Computed values

crystal; space group; case; theory; remark; result; experimental value
CoPt₅Ni₂; I4/mmm; -; PBEsol; -; V/N 13.5 Å^3/atom; -
dicobalt nitride (Co₂N); Pnnm; +5.4% [001]/[100] shear strain; r2SCAN+rVV10; -; "density of states within about 0.2 eV of the Fermi energy 0.789 states/eV per atom; strain energy Es 9.610 meV per atom; τ 6.407 GPa"; -
4H-germanium; -; under uniaxial strain of -1.6% in the [112̄0] direction; PBEsol; -; V/N 22.8 Å^3/atom; unstrained Ge (Fd-3m): volume = 22.64 Å³/atom (298 K, diffraction)
ZnRuGa; Pmmm; on the lattice of MgRuGa; PBEsol+DMFT; -; "largest local d moment surviving at long times in the paramagnet 0.154 Bohr magnetons; instantaneous d-shell moment (maximum over sites) 1.418 Bohr magnetons; QP mass enhancement 1.229"; -
Sr₂Cu₂HgO₂Se₂; I4/mmm; -; rMS-RPBEl; -; formation energy from the elements -1.00 eV/atom; -
ordered Sr₀.₂₅Ca₀.₇₅Ge; Cm; +2% [100] uniaxial strain, lateral dimensions fixed; PET-OMAD-S (machine-learned potential); -; minimum optical phonon frequency ω_min at the Γ point (imaginary modes negative) 78.87 1/cm; -
GaAl2As2Sb; I-4m2; at 6 GPa; r2SCAN; doubtful: the result may have an error that comes from the set-up or the analysis; minimum optical phonon frequency ω_min at the Γ point (imaginary modes negative) 61.26 1/cm; -
SrAgIn; Imm2; -; PBEsol; -; "longitudinal wave speed cL in a polycrystal 3.383 km s⁻¹; vt (polycrystal) 1.783 km s⁻¹; θD^el 199.1 K"; -
lithium thiophosphate (Li₃PS₄); P4̄3m; -; PET-OMAD-S (machine-learned potential); -; V/N 26.2 Å^3/atom; -
wurtzite beryllium selenide; P6₃mc; (112̄0) in-plane biaxial strain of +3%; WC; -; "strain energy Es 15.76 meV per atom; average in-plane normal stress (+ tensile, − compressive) 4.965 GPa"; -
InSnSb; P3m1; under uniaxial strain of +1.5% in the [0001] direction; OFR2; doubtful; strain energy Es 2.108 meV per atom; -
SrSnP2O8; P-3; -; BLYP; -; V/N 14.0 Å^3/atom; SrSnP2O8 (C2/c): volume = 13.23 Å³/atom (293 K, diffraction)